crystal; symmetry; functional; remark; result; experiment
SrCaCrTiO6; P4_2/n; r2SCAN+U; -; "max. atomic moment 1.69 Bohr magnetons; saturation magnetization 0.21 T; magnetic energy difference ΔE = E_other − EFM (lowest-energy other order) 1 meV per magnetic atom"; -
BaCoP2O7; P-1; r2SCAN+U; -; "max. atomic moment 2.59 Bohr magnetons; saturation magnetization 0.00 T; magnetic energy difference ΔE = E_other − EFM (lowest-energy other order) -3 meV per magnetic atom"; -
ZrMnAu2; P4/nmm; r²SCAN; -; "max. atomic moment 4.09 Bohr magnetons; saturation magnetization 0.00 T; modulus of the electron spin polarization P(EF) 0.00 %; magnetic energy difference ΔE = E_other − EFM (lowest-energy other order) -368 meV per magnetic atom"; -
ZrV2O5; P2_1/c; r2SCAN+U; -; "max. atomic moment 1.49 Bohr magnetons; saturation magnetization 0.00 T; magnetic energy difference ΔE = E_other − EFM (lowest-energy other order) -9 meV per magnetic atom"; -
Li2Mg6FeGaO8(CO3)2; Pc; r2SCAN+U; -; "max. atomic moment 3.80 Bohr magnetons; saturation magnetization 0.00 T; magnetic energy difference ΔE = E_other − EFM (lowest-energy other order) -201.1 meV per magnetic atom"; -
FeHfNS2; P3m1; r2SCAN+rVV10; -; "max. atomic moment 3.58 Bohr magnetons; saturation magnetization 0.00 T; modulus of the electron spin polarization P(EF) 98 %; magnetic energy difference ΔE = E_other − EFM (lowest-energy other order) -321 meV per magnetic atom"; -
Cr5Ge; C2/m; r²SCAN; -; "max. atomic moment 2.80 Bohr magnetons; saturation magnetization 0.00 T; modulus of the electron spin polarization P(EF) 0.00 %"; -
V3FeCo4; Im-3m; r2SCAN+rVV10; -; "max. atomic moment 3.12 Bohr magnetons; saturation magnetization 1.31 T; modulus of the electron spin polarization P(EF) 74 %; magnetic energy difference ΔE = E_other − EFM (lowest-energy other order) 66 meV per magnetic atom"; -
NiGaF5; Pnna; r2SCAN+U; the magnetic order is undecided; "max. atomic moment 1.75 Bohr magnetons; saturation magnetization 0.30 T; magnetic energy difference ΔE = E_other − EFM (lowest-energy other order) -1 meV per magnetic atom"; -
Mn3CrO2F4; Ibca; r2SCAN+U; -; "max. atomic moment 4.18 Bohr magnetons; saturation magnetization 0.09 T; magnetic energy difference ΔE = E_other − EFM (lowest-energy other order) -41.9 meV per magnetic atom"; -
TaMoCrC; P6_3mc; r²SCAN; -; "max. atomic moment 3.34 Bohr magnetons; saturation magnetization 0.00 T; modulus of the electron spin polarization P(EF) 0.00 %; magnetic energy difference ΔE = E_other − EFM (lowest-energy other order) -122 meV per magnetic atom"; -
SrNiAg; P21/m; r²SCAN; the magnetic order is undecided; "max. atomic moment 0.80 Bohr magnetons; saturation magnetization 0.11 T; modulus of the electron spin polarization P(EF) 30 %; magnetic energy difference ΔE = E_other − EFM (lowest-energy other order) 0.0 meV per magnetic atom"; -
Cu7In6TiO14; R-3; r²SCAN; the magnetic order is undecided; "max. atomic moment 0.55 Bohr magnetons; saturation magnetization 0.02 T; modulus of the electron spin polarization P(EF) 81 %; magnetic energy difference ΔE = E_other − EFM (lowest-energy other order) -2 meV per magnetic atom"; -
Bi2MnSnS6; C2/m; r2SCAN+rVV10; -; "max. atomic moment 4.27 Bohr magnetons; saturation magnetization 0.00 T; magnetic energy difference ΔE = E_other − EFM (lowest-energy other order) -10 meV per magnetic atom"; -
NiMnS2; P-6m2; r2SCAN+rVV10; -; "max. atomic moment 4.15 Bohr magnetons; saturation magnetization 0.00 T; magnetic energy difference ΔE = E_other − EFM (lowest-energy other order) -111 meV per magnetic atom"; -
MnO2; I4/m; r²SCAN; -; "max. atomic moment 2.46 Bohr magnetons; saturation magnetization 0.00 T; magnetic energy difference ΔE = E_other − EFM (lowest-energy other order) -43 meV per magnetic atom"; MnO2 (rutile, P42/mnm): ordered moment 2.34 μB (for Mn, neutron scattering)
La2AlCr2N5; Cmmm; r²SCAN; -; "max. atomic moment 1.99 Bohr magnetons; saturation magnetization 0.00 T; modulus of the electron spin polarization P(EF) 0.00 %; magnetic energy difference ΔE = E_other − EFM (lowest-energy other order) -85 meV per magnetic atom"; -
rock-salt CoO; Fm-3m; r²SCAN; -; "max. atomic moment 2.51 Bohr magnetons; saturation magnetization 0.00 T"; ordered moment 3.8 μB (for Co, bulk)
Nb3Mn3Si2B; P-62m; r²SCAN; -; "max. atomic moment 2.61 Bohr magnetons; saturation magnetization 0.00 T; modulus of the electron spin polarization P(EF) 0.00 %; magnetic energy difference ΔE = E_other − EFM (lowest-energy other order) -67 meV per magnetic atom"; -
VO; C2/m; r2SCAN+U; -; "max. atomic moment 2.14 Bohr magnetons; saturation magnetization 0.00 T; magnetic energy difference ΔE = E_other − EFM (lowest-energy other order) -471 meV per magnetic atom"; -
CrPt5Ge6; P21/m; r²SCAN; -; "max. atomic moment 2.82 Bohr magnetons; saturation magnetization 0.00 T; modulus of the electron spin polarization P(EF) 0.00 %; magnetic energy difference ΔE = E_other − EFM (lowest-energy other order) -45 meV per magnetic atom"; -
NiZrSe5; P2_1/m; r2SCAN+rVV10; the magnetic order is undecided; "max. atomic moment 0.27 Bohr magnetons; saturation magnetization 0.01 T; modulus of the electron spin polarization P(EF) 52 %; magnetic energy difference ΔE = E_other − EFM (lowest-energy other order) 0.0 meV per magnetic atom"; -
Ti2MnFeRu4; P4/mmm; r²SCAN; -; "max. atomic moment 3.49 Bohr magnetons; saturation magnetization 0.79 T; modulus of the electron spin polarization P(EF) 57 %; magnetic energy difference ΔE = E_other − EFM (lowest-energy other order) 21 meV per magnetic atom"; -
ScZrTiFe6; I-4m2; r²SCAN; -; "max. atomic moment 2.52 Bohr magnetons; saturation magnetization 0.93 T; modulus of the electron spin polarization P(EF) 14 %"; -